[GW (G0W0 from PBE)] GaBAs2 (P-4m2): computed band gap = 0.9 eV
[PBE] NbSiC2 (P-4m2): computed band gap = 0.0 eV
[LDA] zircon-type calcium chromate: computed band gap = 2.2 eV
[r2SCAN] cubic potassium bismuthide, on the lattice of K3Sb: computed band gap = 0.9 eV
[GW (G0W0 from PBEsol)] zinc-blende silicon carbide, +3% biaxial strain in the (110) plane: computed band gap = 2.0 eV [measured: unstrained SiC (3C, F-43m): band gap = 2.2 eV (298 K)]
[HSE06@PBE] BeCdZnTe3 (P3m1): computed band gap = 2.1 eV
[B3LYP] delafossite CuAlO2 (R-3m), -3% biaxial strain in the (0001) plane: computed band gap = 4.0 eV
[PBEsol+D3(BJ)] GaAl2P2As (I-4m2): computed band gap = 1.4 eV
[HSE06] HfGeN2 (R3m): computed band gap = 1.1 eV
[HSE06@PBE] CaBe2P2 (P-3m1): computed band gap = 1.5 eV
[GW (G0W0 from PBE)] boron nitride (F-43m), +1% biaxial strain in the (001) plane: computed band gap = 5.8 eV [measured: unstrained BN (cubic (zincblende), F-43m): band gap = 6.0 eV (indirect)]
[GW (G0W0 from PBE)] zinc telluride, at 2 GPa: computed band gap = 2.5 eV [measured: ZnTe (cubic, F-43m) at ambient pressure: band gap = 2.26 eV (300 K)]
[r2SCAN] Au2AgIn (P3m1): computed band gap = 0.0 eV
[PBE+D3] lithium indium oxide (I4_1/amd), +2% biaxial strain in the (001) plane, other dimensions held: computed band gap = 1.8 eV [measured: unstrained LiInO2 (tetragonal, I41/amd): band gap = 4.0 eV (powder, UV-vis diffuse reflectance)]
[LDA] YTiSn (P4/nmm), on the lattice of YTiGe: computed band gap = 0.0 eV
[TPSS] Al3PN2 (P3m1): computed band gap = 0.0 eV